Simulation summary

When LuYO2I2 (P4mm) is calculated with PBEsol ΔSCF, scaled to measurement, the energy of the first 4f→5d absorption band of Ce³⁺ is 3.16 eV and the Ce³⁺ 5d → 4f emission band position is 3.01 eV.